C6H12N2O4Pd (P-1): theory against experiment

Volume: calculated: r2SCAN+rVV10 8.28 Å³/atom | expt.: 8.60 Å³/atom (123 K, diffraction)